Simulation summary

Compound, Symmetry, measured, Theory, Remark, Net moment [μB/atom]
Sn(SeO4)2, P-3, -, HSEsol, -, 0.00
Mn3Co8Si5 (manganese cobalt silicide), Pm-3m, -, DFT-r2SCAN, -, 1.06
BeSnP2 (beryllium tin phosphide), P-3m1, -, r2SCAN+rVV10, -, 0.00
PrGaO3, Pnma, -, DFT-r2SCAN, 4f moments left out, 0.00
HgCd2TeSe2, Cmc21, -, r2SCAN+rVV10, -, 0.00
CaPt3O4 (calcium platinum oxide), Pm-3n, -, DFT-r2SCAN, -, 0.00
Dy10TiSi9O34, Cm, -, DFT-r2SCAN, 4f moments left out, 0.00
Al3GeTe2, P3m1, -, DFT-r2SCAN, -, 0.00
Fe-Ni compound FeNi2, Immm, "FeNi2 (alloy, Fm-3m): saturation moment per atom = 1.444 μB (2 K, SQUID)", DFT-r2SCAN, -, 1.40
Hf2ZrSi2Se, Pmmn, -, DFT (LDA), -, 0.00
Ho2S3 (holmium sulfide), R-3c, -, DFT-HSE06, 4f moments left out, 0.00
Cs16Ag8Bi7IrBr48, I4/m, -, HSEsol, -, 0.00